DFT results

Crystal, Space group, expt., Theory, Result
Rb2NaCrF6, Fm-3m, -, G0W0 from HSE06, "minimum direct quasiparticle gap within a single spin channel (G_0W_0, HSE06 starting point) 8.58 eV; spin splitting of the conduction band edge (HSE06+G0W0) 0.73 eV; G0W0 quasiparticle band gap with an HSE06 starting point 8.57 eV; valence band edge spin splitting (HSE06+G0W0) 2.77 eV"
Sn3Se4, R-3m, -, r2SCAN+rVV10, incompressibility 39 GPa
MnP-type WP, Pnma, "band gap = 0 eV (a metal, no gap)", r²SCAN, calculated band gap E_g 0.0 eV
Cd2P2Ra, #164, -, AFQMC on cohesion (against r2SCAN+rVV10), AFQMC correction to the cohesive energy -0.15 eV atom⁻¹
Cu5V2O10, P-1, Cu5V2O10 (P21/c): volume = 11.50 Å³/atom (diffraction), r2SCAN+U, V/N 12 Å^3/atom
MoN, P63/mmc, -, r²SCAN, magnetization M 0.0 μB per atom
AlLa3NiS7, #173, -, r²SCAN, incompressibility 59 GPa
O4SeSr(1 1 2) slab, #88, -, r²SCAN, surface energy 0.6 J/m^2